compound  symmetry  system  expt.  functional  remark  result
CuPt-ordered Ga₀.₅Al₀.₅As  -  uniaxial [1-100] strain of +3%, laterally clamped  -  PBE+D3(BJ)  -  computed smallest direct gap 0.573 eV
tetragonal Ca₂RuNbO₆  P4/mmm  at a pressure of 1.5 GPa  -  optB88-vdW  -  magnetic moment 0.03 μB/atom
monoclinic Zr₂TaMoC₄  C2/m  (100)-plane biaxial strain: -3%  -  r2SCAN meta-GGA  -  longest distance from C to its first shell of neighbours 2.294 Å; strain normal to the (100) plane 1.911 %
rhombohedral NaBiO₃  R3c  relaxed from R3c  NaBiO3 (R-3): volume 14.31 Å³/atom (diffraction)  r2SCAN meta-GGA  -  volume 13.2 Å³/atom
tetragonal LaYAl₂O₆  I-42m  (001)-plane biaxial strain: +1.5%  -  DFT (PBE)  -  lattice constant a 5.397 Å; lattice constant c 7.519 Å; density 5.728 g/cm³; mean distance to the nearest neighbour 2.015 Å; shortest distance from Y to its first shell of neighbours 2.350 Å; longest distance from Y to its first shell of neighbours 2.350 Å
orthorhombic Mg₅ZnO₆  Cmmm  (001)-plane biaxial strain: -0.5%  -  DFT-LDA  -  energy relative to the unstrained cell 0.497 meV/atom; mean in-plane stress, positive in tension -1.736 GPa
HfTiSe₂Te₂  -  2D slab, +1% in-plane biaxial strain  -  PET-MAD-S 1.6 (machine-learned potential)  -  energy relative to the unstrained cell 1.790 meV/atom; mean in-plane stress, positive in tension 0.678 N/m
monoclinic ordered Sc₀.₅In₀.₅N  C2  -  -  DFT (PBE)  -  volume 12.3 Å³/atom
MgNi6Si6  P6/mmm  -  -  DFT (PBE)  -  volume 12.2 Å³/atom
PbAlS2F  P4/mmm  +4.5% shear strain between [001] and [100]  -  HSE06@PBE  -  computed smallest direct gap 1.248 eV
orthorhombic RuCuAl₂  Cmmm  -1.5% (100) biaxial strain, out-of-plane dimension fixed  -  DFT (PBEsol)  -  density of states within about 0.4 eV of the Fermi level 0.302 states/eV per atom; mean in-plane stress, positive in tension -6.265 GPa
tetragonal Zn₂MoWO₈  I-4  -  -  mBJ  -  computed smallest direct gap 3.796 eV
Ge2Si  P-3m1  -  -  GFN1-xTB (tight binding)  -  volume 23.4 Å³/atom
Ni  Fm-3m  -  shear modulus 79.3 GPa (polycrystal), Young's modulus 199.5 GPa (293 K, unmagnetised, soft), C11 250.8 GPa (10 MHz pulse-echo)  DFT-LDA  -  density of states within about 0.2 eV of the Fermi level 1.601 states/eV per atom; mean Fermi velocity 2.943 10⁵ m/s; spin polarisation near the Fermi level -78.43 %; shear modulus (Hill average) 112.8 GPa; Young's modulus (Hill average) 295.7 GPa; elastic constant C11 350.9 GPa
Al2AsP  P-6m2  -  -  PBE+D3(BJ)  -  lowest optical phonon at the zone centre (negative if imaginary) -150.5 cm⁻¹
monoclinic WCrO₆  Pm  -  -  HSE06 hybrid DFT  -  computed smallest direct gap 3.815 eV
SnGe  Pmma  -  -  PBE+D3  -  volume 29.8 Å³/atom
trigonal AuCuBr₂  P3m1  -  -  DFT (PBE)  -  volume 26.8 Å³/atom
rhombohedral VSn₃S₈  R-3m  -  -  PET-OMat-S (machine-learned potential)  without LO-TO splitting  highest zone-center phonon 308 cm-1
In4NPAs2  P-42m  at 0.5 GPa  -  DFT (PBEsol)  doubtful  density of states within about 0.2 eV of the Fermi level 0.073 states/eV per atom
Ag₃Ga₃S₂Se₄  -  2D slab, with the lattice vectors of In₃Ga₃S₂Se₄  -  DFT (PBEsol)  -  computed band gap 0.00 eV
ordered Ta₀.₇₅Nb₀.₂₅S₂  -  2D slab, +3% in-plane biaxial strain  -  PET-MAD-S 1.6 (machine-learned potential)  -  lowest optical phonon at the zone centre (negative if imaginary) 78.40 cm⁻¹
fcc La  Fm-3m  -  Debye temperature 142 K (β, fcc); La (P63/mmc): transverse speed of sound 1.51 km/s  DFT (PBEsol)  -  transverse speed of sound in a polycrystal 1.560 km/s; elastic Debye temperature 160.1 K
orthorhombic Tl₂FeO₂  Ibam  -  -  r2SCAN meta-GGA  -  magnetic moment 0.00 μB/atom
rhombohedral LaBiAl₂O₆  R32  (0001)-plane biaxial strain: +1%  -  r2SCAN meta-GGA  -  strain normal to the (0001) plane -0.466 %
AgBSi  P63/mmc  -  -  DFT (PBEsol)  -  lattice constant a 3.429 Å; lattice constant c 8.097 Å; density 5.912 g/cm³; mean distance to the nearest neighbour 2.264 Å; shortest distance from Si to its first shell of neighbours 1.980 Å; longest distance from Si to its first shell of neighbours 1.980 Å
trigonal InGaAlP₃  P3m1  -  -  GFN1-xTB (tight binding)  without LO-TO splitting  highest zone-center phonon 392 cm-1
SnGeBi₄Te₈  -  2D slab  -  r2SCAN meta-GGA  doubtful  electron affinity 4.99 eV
PbBi2TiO6  R3  -  -  DFT-LDA  -  hole mass (harmonic mean over directions) 1.076 m_e
orthorhombic YScIn₂N₄  Pmm2  ε_[100] = +0.8%, uniaxial  -  HSE06 hybrid DFT  -  computed smallest direct gap 2.401 eV
trigonal PbSbAsO₆  P312  (0001)-plane biaxial strain: -1.2%  -  DFT (PBEsol)  -  volume 13.7 Å³/atom
hexagonal ordered Hf₀.₅Zr₀.₅  P-6m2  at a pressure of 1.5 GPa  -  PET-OMAD-S (machine-learned potential)  -  volume 21.7 Å³/atom